Simulation summary

According to r²SCAN, GaGeO3 [#162] has a highest mode slope of 5.7 cm-1/GPa, a highest mode Gruneisen parameter of 0.95, a least Gruneisen parameter of modes from 50 cm-1 of -0.37 and a bulk modulus of 133 GPa.

At the r2SCAN+rVV10 level, monoclinic TaS3 [P21/m] shows a highest mode slope of -4.0 cm-1/GPa, a highest mode Gruneisen parameter of -0.31, a least Gruneisen parameter of modes from 50 cm-1 of -0.47 and a bulk modulus of 41 GPa.

At the r2SCAN+rVV10 level, PtBaAs [#198] shows a highest mode slope of 6.0 cm-1/GPa, a highest mode Gruneisen parameter of 2.05, a least Gruneisen parameter of modes from 50 cm-1 of 0.1 and a bulk modulus of 81 GPa.

According to r²SCAN, modderite (cobalt monoarsenide) has a highest mode slope of 3.2 cm-1/GPa, a highest mode Gruneisen parameter of 1.71, a least Gruneisen parameter of modes from 50 cm-1 of 0.8 and a bulk modulus of 159 GPa. In the lab, it shows a bulk modulus of 123 GPa (MnP-type orthorhombic, high-pressure diffraction).

According to r²SCAN, VNb4S8 [#194] has a highest mode slope of 4.2 cm-1/GPa, a highest mode Gruneisen parameter of 0.86, a least Gruneisen parameter of modes from 50 cm-1 of 0.3 and a bulk modulus of 85 GPa.

According to r²SCAN, ZnO (zinc(II) oxide) [#186] has a highest mode slope of 4.5 cm-1/GPa, a highest mode Gruneisen parameter of 1.22, a least Gruneisen parameter of modes from 50 cm-1 of -1.8 and a bulk modulus of 150 GPa. Experiment gives ZnO (wurtzite, P63mc) a bulk modulus of 139.4 GPa.

At the r²SCAN level, YS2 (yttrium disulfide) [#12] shows a highest mode slope of 5.6 cm-1/GPa, a highest mode Gruneisen parameter of 0.81, a least Gruneisen parameter of modes from 50 cm-1 of 0.1 and a bulk modulus of 74 GPa.

At the r²SCAN level, Ti2Mg3O7 [#36] shows a highest mode slope of 4.2 cm-1/GPa, a highest mode Gruneisen parameter of 0.91 and a bulk modulus of 170 GPa.

At the r2SCAN+rVV10 level, RuCu2O5 [#99] shows a highest mode slope of 7.5 cm-1/GPa, a highest mode Gruneisen parameter of 0.12, a least Gruneisen parameter of modes from 50 cm-1 of -0.2 and a bulk modulus of 16 GPa.

At the r²SCAN level, ordered Mg0.25Zn0.75S [#215] shows a highest mode slope of 8.2 cm-1/GPa, a highest mode Gruneisen parameter of 1.65, a least Gruneisen parameter of modes from 50 cm-1 of -0.9 and a bulk modulus of 73 GPa.

At the r²SCAN level, fcc lanthanum(III) hydride shows a highest mode slope of 11.9 cm-1/GPa, a highest mode Gruneisen parameter of 1.00, a least Gruneisen parameter of modes from 50 cm-1 of 1.0 and a bulk modulus of 81 GPa. Experiment gives it a bulk modulus of 90 GPa.

According to r²SCAN, ZnSrF4 [#88] has a highest mode slope of 4.6 cm-1/GPa, a highest mode Gruneisen parameter of 0.64, a least Gruneisen parameter of modes from 50 cm-1 of -4.0 and a bulk modulus of 66 GPa.